{"compound": "tantalum pentoxide(110)", "space_group": "Cmmm", "system": "3.7 Å film", "experiment": "Ta2O5 (phase not stated): electron affinity = 3.3 eV", "method": "PBE0@PBE", "EA [eV]": 2.9}
{"compound": "MnZnSe2", "space_group": "P-3m1", "system": "(10-10) surface, 6.5 Å film", "method": "LDA", "density of states within about 0.2 eV of the Fermi energy [states/eV per atom]": 0.229, "spin polarization near the Fermi level [%]": -30.48, "maximum site-projected spin moment [Bohr magnetons]": 4.521}
{"compound": "C", "space_group": "Fd-3m", "system": "(111) surface, 18.6 Å film, hydrogen-capped", "experiment": "bulk C (diamond, Fd-3m): smallest direct gap = 7.3 eV (Γ25'v to Γ15c)", "method": "HSE06@PBE", "computed direct gap E_g,dir [eV]": 3.265}
{"compound": "hexagonal diamond tin", "experiment": "Sn (I41/amd): volume = 27.06 Å³/atom (298 K, diffraction)", "method": "PBEsol", "volume per atom [A^3/atom]": 35}
{"compound": "Co2PtNi", "space_group": "Cmmm", "method": "SevenNet-0 (machine-learned potential)", "volume per atom [A^3/atom]": 12}
{"compound": "Cd2P3I", "space_group": "C2/c", "experiment": "a = 8.255, b = 9.304, c = 7.514 Å (on the paper's own axes)", "method": "r2SCAN", "lattice constant a [Å]": 8.321, "b-axis length [Å]": 9.357, "c-axis lattice parameter [Å]": 7.568, "D_calc [g/cc]": 5.082, "mean nearest-neighbour distance [Å]": 2.470, "conventional-cell β [deg]": 99.51}
{"compound": "Ru₂Ni₃PtAl₆", "space_group": "Cm", "method": "PET-OMat-S (machine-learned potential)", "ΔH_f [eV atom⁻¹]": -0.7}
{"compound": "ordered Cs₀.₅K₀.₅F(110)", "space_group": "P4/mmm", "system": "8.6 Å film", "method": "WC", "remark": "doubtful: it includes the strain energy of another functional's geometry", "surface formation energy [J m⁻²]": 0.1}
{"compound": "In₂AlPAs₂(010)", "space_group": "Cm", "system": "4.2 Å film", "method": "PBEsol+D3(BJ)", "remark": "doubtful: it includes the strain energy of another functional's geometry", "surface formation energy [J m⁻²]": 0.8}
{"compound": "TaPO₅", "space_group": "P4/nmm", "method": "r2SCAN", "arithmetic mean of the Voigt and Reuss shear moduli [GPa]": 75.71, "E_Hill [GPa]": 193.7, "stiffness matrix element C11 [GPa]": 372.2, "stiffness matrix element C12 [GPa]": 61.37, "stiffness matrix element C13 [GPa]": 80.06, "stiffness matrix element C33 [GPa]": 185.6}
{"compound": "ordered Ga₀.₅Al₀.₅P", "space_group": "P1", "system": "zinc dopant on a gallium site (site 2 of 3), 1 in 6", "method": "PBE", "lattice constant a [Å]": 3.870, "b-axis length [Å]": 6.413, "c-axis lattice parameter [Å]": 10.25, "mean dopant–neighbour distance over the 4 closest atoms [Å]": 2.379, "volume change per atom [%]": -0.260}
{"compound": "CoCuSn₂", "space_group": "P3̄m1", "system": "neutral copper antisite on the cobalt site, 36-atom cell", "method": "PBEsol", "density of states within about 0.4 eV of the Fermi energy [states/eV per atom]": 0.585}
{"compound": "Cs₄BiNbCl₁₂", "space_group": "R3̄m", "method": "r2SCAN", "computed VBM–CBM gap [eV]": 0.5}
{"compound": "A-type Y2O3", "space_group": "P-3m1", "system": "neutral O vacancy (4-fold site), 30-atom cell", "experiment": "undoped Y2O3 (Ia-3): band gap = 5.6 eV (approximate)", "method": "PBEsol", "computed largest spacing between adjacent energy levels near the Fermi level [eV]": 2.838, "computed energy gap between occupied and unoccupied states [eV]": 0.976}
{"compound": "Heusler TiRu₂Al(110)", "system": "4.3 Å film", "method": "r2SCAN", "vacuum work function [eV]": 4.6}
{"compound": "CuInSSe", "space_group": "Pmm2", "system": "neutral vacancy on the selenium sublattice, 32-atom cell, from the pure elements", "method": "PBE+D3", "remark": "doubtful: it includes the strain energy of another functional's geometry", "formation enthalpy [eV]": 1.8}